Simulation summary

Q: What does r²SCAN+rVV10 give for Ta5Te2 (space group I4/mmm)?
A: The shear modulus μ is 34 GPa and the Young's modulus (Y) is 89 GPa.

Q: What does r²SCAN+rVV10 give for Cu2S4SnTl2 (space group Fmm2)?
A: The average volume per atom is 22.0 Å³/atom.
When Cu2S4SnTl2 (Ibam) is measured, the volume is 22.58 Å³/atom (175 K, diffraction).